DFT results

## Zr₅C₂N₃ (space group C2/m)
SevenNet-0 (machine-learned potential) results
bulk modulus: 232 GPa

## ThPt₂ (space group Fd-3m)
MACE-MPA-0 (machine-learned potential) results
bulk modulus: 173 GPa

## Si₅GeSb₈ (space group Pm)
DFT (PBEsol) results
lattice constant a: 10.78 Å
lattice constant b: 4.341 Å
lattice constant c: 10.81 Å
density: 4.467 g/cm³
mean distance to the nearest neighbour: 2.624 Å
β of the conventional cell: 119.2 °

## YAlN2 (space group P-4m2)
mBJ results
hole mass (harmonic mean over directions): 1.270 m_e

## Mn2Ir4HgGe (space group R-3m)
DFT (PBE) results
formation energy: 0.01 eV/atom

## NbW₂MoS₈ (space group P3m1), biaxially strained by -0.8% in the (0001) plane
PBE+D3(BJ) results
volume: 17.4 Å³/atom

## Sn₃Si₇ (space group R3m)
r2SCAN meta-GGA results
hole mass (harmonic mean over directions): 0.162 m_e

## ceria (CeO₂) (space group Fm-3m)
DFT (PBE) results
shear modulus (Hill average): 65.92 GPa
Young's modulus (Hill average): 175.3 GPa
elastic constant C11: 324.4 GPa
elastic constant C12: 95.58 GPa
elastic constant C44: 44.79 GPa
lab value: shear modulus 82.7 GPa (cubic fluorite, ceramic, ultrasonic shear sound speed and XRD density), Young's modulus 200 GPa (ceramic, 297 K), C11 403 GPa (fluorite, single crystal, 298 K), C12 105 GPa (Brillouin scattering), C44 60 GPa (fluorite, single crystal, 298 K)

## HfSSe, 2D slab, ε_xx = +3.2%, other strain components zero, x ∥ shortest lattice vector
DFT (PBE) results
remark: doubtful
electron effective mass: 0.38 m_e

## ZrSi5N8 (space group R-3m)
DFT (PBEsol) results
remark: without LO-TO splitting
highest zone-center phonon: 926 cm-1

## GaIn₃N₄ (space group P-43m)
DFT-LDA results
remark: doubtful: so small a gap may close between the k-points
computed band gap: 0.05 eV

## PtNiGeSi (space group P2₁/m), sheared by +6.75% between the [001] and [010] axes
r2SCAN meta-GGA results
computed band gap: 0.00 eV

## Na₃HF₂ (space group C2/m), -1.6% [100] uniaxial strain
DFT (PBE) results
lattice constant a: 10.43 Å
lattice constant b: 4.743 Å
lattice constant c: 6.711 Å
density: 2.275 g/cm³
mean distance to the nearest neighbour: 2.333 Å
shortest distance from F to its first shell of neighbours: 2.321 Å

## Ti₂HfCN₂ (space group P3m1), biaxially strained by +2.4% in the (0001) plane
DFT (PBE) results
density of states within about 0.2 eV of the Fermi level: 0.349 states/eV per atom

## Li₆Cl₅I (space group Cmmm)
PET-OMat-S (machine-learned potential) results
formation energy: -1.81 eV/atom

## InAlO₃ (space group C2/m), +4.5% [001] uniaxial strain
HSE06@PBE results
computed band gap: 4.03 eV

## cobalt aluminide (CoAl) (space group P6₃/mmc)
DFT (PBEsol) results
remark: doubtful
mean Fermi velocity: 3.067 10⁵ m/s

## BaCuGaH6 (space group F-43m)
PET-OMat-S (machine-learned potential) results
lowest optical phonon at the zone centre (negative if imaginary): 122.3 cm⁻¹

## fluorite CdF2 (space group Fm-3m), -3% uniaxial strain along [110]
PET-OMat-S (machine-learned potential) results
energy relative to the unstrained cell: 2.110 meV/atom
uniaxial stress, positive in tension: -1.757 GPa

## Cd4HfSnO8 (space group P2/m), -1% biaxial strain in the (010) plane
DFT (PBE) results
electron effective mass: 0.18 m_e

## K2NiF4-type calcium orthogermanate
HSE03 results
computed smallest direct gap: 5.299 eV

## C54 TiSi2 (space group Fddd), -3% biaxial strain in the (010) plane
DFT (PBE) results
longest distance from Ti to its first shell of neighbours: 2.796 Å
strain normal to the (010) plane: 0.541 %

## Ba₂HfPbO₆ (space group P4/mmm)
HSE06 hybrid DFT results
computed band gap: 1.55 eV

## zinc-blende gallium nitride
DFT (PBE) results
volume: 11.8 Å³/atom
lab value: GaN (P63mc): volume 11.52 Å³/atom (diffraction)

## TiNiSi₄ (space group P4/mmm)
DFT (PBEsol) results
density: 4.197 g/cm³
mean distance to the nearest neighbour: 2.385 Å
lattice constant a: 3.545 Å
lattice constant c: 6.891 Å
mean distance from the Ti site to its 8 nearest neighbours: 2.612 Å

## ZrNbN₂ (space group P-6m2), biaxially strained by -1% in the (0001) plane
DFT (PBEsol) results
lattice constant a: 3.012 Å
lattice constant c: 5.545 Å
density: 8.088 g/cm³
mean distance to the nearest neighbour: 2.205 Å
shortest distance from Zr to its first shell of neighbours: 2.262 Å
longest distance from Zr to its first shell of neighbours: 2.262 Å

## Hg₄Zn₄S₇Se (space group P3m1), -4.5% [0001] uniaxial strain
r²SCAN+D4 results
remark: doubtful: it includes the strain energy of another functional's geometry
energy relative to the unstrained cell: 8.284 meV/atom

## orthorhombic gadolinium scandate, +3% [100] uniaxial strain
MS2 results
magnetic moment: 1.40 μB/atom

## VNbO₄ (space group Cm)
DFT-LDA results
density of states within about 0.4 eV of the Fermi level: 0.343 states/eV per atom
spin polarisation near the Fermi level: 48.30 %
largest spin moment on one atom: 1.551 μB

## IrMn3N (space group Pm-3m)
DFT (PBE) results
remark: doubtful
density of states within about 0.2 eV of the Fermi level: 1.330 states/eV per atom

## tetragonal Ruddlesden-Popper Sr₃Hf₂O₇, at 2.5 GPa
DFT (PBE) results
lattice constant a: 4.107 Å
lattice constant c: 20.90 Å
density: 6.896 g/cm³
mean distance to the nearest neighbour: 2.187 Å
shortest distance from Hf to its first shell of neighbours: 2.054 Å
longest distance from Hf to its first shell of neighbours: 2.082 Å

## yttrium tantalate (YTaO₄) (space group P-4m2), at 6 GPa
r²SCAN+SOC results
volume: 11.1 Å³/atom
lab value: YTaO4 (P2/c) at ambient pressure: volume 12.25 Å³/atom (diffraction)